Simulation summary

crystal  symmetry  system  theory  volume [Å³ per atom]  experimental value
Cd2InGaO5  P63/mmc  -0.8% biaxial strain in the (10-10) plane  PBE  14  -
β-cesium lead iodide  -  -3% biaxial strain in the (001) plane  PBEsol  45  unstrained CsPbI3 (Pnma): volume = 44.39 Å³/atom (293 K, diffraction)
InS (indium monosulfide)  P6$_3$/mmc  -  PBE+D3(BJ)  26  InS (Pnnm): volume = 23.29 Å³/atom (diffraction)
PbHfO$_2$S  Pmm2  at 16 GPa  MACE-MPA-0 (machine-learned potential)  16  -